{"formula": "AlGaZnGeN4", "sg": "Pc", "xc": "hybrid DFT (HSE06)", "computed band gap [eV]": 3.72}
{"formula": "beryllium aluminate (BeAl2O4)", "sg": "Pnma", "xc": "DFT (r2SCAN)", "bulk modulus B_0 [GPa]": 236, "lab value": "bulk modulus = 242 GPa (chrysoberyl, single crystal, isothermal, pressure derivative assumed 4, static compression)"}
{"formula": "Ga2Te5", "sg": "P4/mcc", "xc": "r2SCAN+rVV10", "shear modulus [GPa]": 12, "elastic modulus [GPa]": 30}
{"formula": "TaHfCs2ON3", "sg": "Pbca", "case": "temperature: 300", "xc": "Boltzmann equation in PET-MAD, on a structure that the potential relaxed and DFT didn't", "MLIP-BTE ⟨κ_lat⟩ at 300 K [W/(m·K)]": 1.05, "κ_L along the highest-κ_L direction (BTE, MLIP, 300 K) [W/(m·K)]": 1.11, "κ_L along the lowest-κ direction at 300 K (MLIP, BTE) [W/(m·K)]": 0.96, "highest-to-lowest directional ratio of lattice thermal conductivity κ_l at 300 K obtained by solving the BTE with a machine learning potential (MLP)": 1.15, "mean phonon thermal conductivity κ_ph at 300 K for isotopically pure material (Boltzmann transport, machine-learned force field) [W/(m·K)]": 1.05, "phonon ⟨Γ/ω⟩ at 300 K (MLIP, BTE) [%]": 7.04}
{"formula": "CuGe2N3", "sg": "Cmc21", "xc": "r2SCANh", "magnetization M [Bohr magnetons per atom]": 0.00}
{"formula": "VNb11O12", "sg": "I4/mmm", "xc": "r2SCAN+U", "formation energy [eV atom⁻¹]": -2.27}
{"formula": "(203)-oriented Mg6GeSb surface", "sg": "P4/nmm", "xc": "DFT (r2SCAN)", "specific surface energy [J/m^2]": 0.67}
{"formula": "(0001)-oriented Bi2SF4 surface", "sg": "R3m", "xc": "r2SCAN+rVV10", "specific surface energy [J/m^2]": 0.63}
{"formula": "(110)-oriented PdRb2P2 surface", "sg": "Cmcm", "xc": "r2SCAN+rVV10", "specific surface energy [J/m^2]": 0.36}
{"formula": "lithium chromium oxide (LiCrO2)", "sg": "Pnma", "xc": "r2SCAN+rVV10", "maximum atomic magnetic moment μ_max [μB]": 2.36, "magnetisation μ_0M [T]": 0.00, "E(lowest non-FM order) − E(FM) [meV per magnetic atom]": -58, "lab value": "LiCrO2 (R-3m): ordered moment = 2.68 μB (for Cr, give or take 0.13)"}
{"formula": "Cu3AgP8", "sg": "P21", "xc": "DFT (r2SCAN)", "shear modulus [GPa]": 49, "elastic modulus [GPa]": 124}
{"formula": "Ir2BaB2", "sg": "I4/mmm", "xc": "DFT (r2SCAN)", "formation energy [eV atom⁻¹]": -0.60}
{"formula": "SnGeTeSe", "sg": "P21/m", "case": "temperature: 900, bands: hse06", "xc": "Boltzmann transport at a constant relaxation time (r2SCAN's bands fitted to HSE06's, with spin-orbit coupling)", "Seebeck coefficient S at 900 K and zero doping [uV/K]": -130}
{"formula": "TiTa4Al3", "sg": "I4/mcm", "xc": "a learned potential, at 300 K with vibrations, on a structure that the potential relaxed and DFT didn't", "volume at 300 K from a machine-learned potential including vibrational effects [Å³/atom]": 16.85}
{"formula": "InSiSe3", "sg": "P-31m", "case": "wavelength: 470, thickness: 400, diameter: 20, bias: 0.8, gap: HSE06, bands: semilocal", "xc": "a photodiode's simulation (drift-diffusion, with HSE06's gap and AMSET on r2SCAN's bands)", "bandwidth (BW) as a photodiode [GHz]": 28.34, "QE (λ = 470 nm) [%]": 100, "product of 3 dB bandwidth and QE [GHz]": 28.33, "photocurrent density at saturation [A/cm²]": 5983.6}
{"formula": "vanadium disulfide (VS2)", "sg": "I-4m2", "case": "(110) face", "xc": "DFT (r2SCAN)", "vacuum work function [eV]": 5.69}